Simulation summary

crystal; space group; case; method; remark; result; measured
MgZnSe2; R-3m; -; LAK; -; energy relative to the R3m structure 269.4 meV/atom; -
GaAs; -; -; vdW-DF-cx; -; calculated smallest direct gap 0.352 eV; band gap 1.42 eV (zincblende, 298 K)
BAlP2; P-4m2; -; DFT-PBEsol; -; volume 15.7 Å³/atom; -
PtS2; P-3m1; +1.6% uniaxial strain along [1-100]; GFN1-xTB (tight binding); without LO-TO splitting; top optical phonon 449 cm-1; PtS2 (P-3m1): highest zone-centre phonon 343 cm⁻¹ (film, Raman)
trigonal YScN2; No. 156; +1% strain applied along the [0001] axis; DFT-PBE; doubtful: the gap is so narrow that the bands may be crossed or inverted; calculated band gap 0.08 eV; -
orthorhombic ZrPbSi2O8; No. 47; -; DFT-PBEsol; -; volume 10.8 Å³/atom; -
orthorhombic RhCu; No. 65; -; revTPSS; -; "density of states within about 0.2 eV of the Fermi level 1.254 states/eV per atom; mean Fermi velocity 3.497 10⁵ m/s"; -
orthorhombic TiSi; No. 65; +1.2% equibiaxial strain in (100); DFT-PBE; -; volume 14.9 Å³/atom; -
orthorhombic CaMnAsBr; No. 25; -; PET-OMat-S (machine-learned potential); not the ground state; energy of formation -0.70 eV/atom; -
TaPtAs2Cl2; Pm; -; DFT (LDA); -; volume 20.0 Å³/atom; -
rhombohedral CdPbSTe; No. 160; -; TPSS; -; mean electron mass 0.18 m_e; -
beta-Ti3Au; -; -; WC; doubtful: the average over energy may be far from the value at the Fermi level itself, and can even change the other way; density of states within about 0.2 eV of the Fermi level 0.975 states/eV per atom; -
LaLuO3; Pnma; +1.6% biaxial strain in the (010) plane; MACE-MPA-0 (machine-learned potential); -; volume 14.9 Å³/atom; -
orthorhombic HfZr2GeO8; No. 38; P = 4.5 GPa; DFT-PBEsol; -; volume 10.6 Å³/atom; -
tetragonal SrMnF4; No. 140; -; AM05+U; -; net moment 0.83 μB/atom; -
orthorhombic Sr2ScTaO6; No. 38; -; DFT-PBE; -; hole mass (harmonic mean over directions) 1.490 m_e; -
rhombohedral Ga2Al5As5Sb2; No. 160; -; PET-OMAD-S (machine-learned potential); -; bulk modulus 60 GPa; -
tetragonal SrZrO3; No. 99; -; DFT-PBEsol; -; energy of formation -3.33 eV/atom; SrZrO3 (Pnma): formation enthalpy -1767.3 kJ/mol (298 K)
monoclinic ZnSiO3; No. 8; -1% equibiaxial strain in (001); DFT-PBEsol; -; "longest distance from Zn to its first shell of neighbours 2.168 Å; strain normal to the (001) plane 0.685 %"; -
trigonal Si3Ge2Sn; No. 156; -1.2% equibiaxial strain in (10-10); GFN1-xTB (tight binding); -; "energy relative to the unstrained cell 2.861 meV/atom; mean in-plane stress, positive in tension -1.583 GPa"; -
monoclinic Sc2InAlN4; No. 12; +1.6% strain applied along the [100] axis; PET-OMat-S (machine-learned potential); without LO-TO splitting; top optical phonon 627 cm-1; -
monoclinic Sb2S3; No. 12; -; PBE+D3(BJ); -; calculated band gap 0.79 eV; Sb2S3 (orthorhombic): band gap 1.7 eV (0 K, approximate)
orthorhombic FeNi3B2; No. 42; -; PET-OMat-S (machine-learned potential); -; lowest optical phonon at the zone centre (negative if imaginary) 99.40 cm⁻¹; -
zincblende NbN; No. 216; -; PET-OMAD-S (machine-learned potential); -; energy relative to the wurtzite structure 15.99 meV/atom; -
GeS; P63mc; -; TPSS; doubtful: it includes the strain energy of another functional's geometry; energy of formation -0.12 eV/atom; GeS (orthorhombic, Pnma): formation enthalpy -69 kJ/mol
cubic Lu2Si2O7; No. 227; -1% strain applied along the [110] axis; HSE06@PBE; -; calculated smallest direct gap 7.371 eV; unstrained Lu2Si2O7 (C2/m): optical gap 7.15 eV (10 K, exciton peak in synchrotron VUV luminescence excitation)
hexagonal WSnSe4; No. 187; -; vdW-DF-cx; -; density of states within about 0.2 eV of the Fermi level 0.333 states/eV per atom; -
orthorhombic TiNiGeSi; No. 31; -; PET-OMat-S (machine-learned potential); -; energy of formation -0.40 eV/atom; -
orthorhombic GeZr3O8; No. 21; -; DFT-PBEsol; -; mean electron mass 1.57 m_e; -
tetragonal TaW2; No. 139; -; DFT-PBE; -; "elastic constant C13 181.2 GPa; elastic constant C33 421.7 GPa; elastic constant C44 113.9 GPa; Poisson's ratio (Hill average) 0.305; longitudinal speed of sound in a polycrystal 4.843 km/s; transverse speed of sound in a polycrystal 2.566 km/s"; -
rhombohedral In2GaAlO6; No. 146; -; HSE06@PBE; -; calculated smallest direct gap 3.922 eV; -
Cs2CdTe2O6; R-3m; -; DFT-PBEsol; -; "density 5.532 g/cm³; mean distance to the nearest neighbour 2.136 Å; lattice constant a 6.046 Å; lattice constant c 20.75 Å; mean distance from the Te site to its 3 nearest neighbours 1.883 Å"; -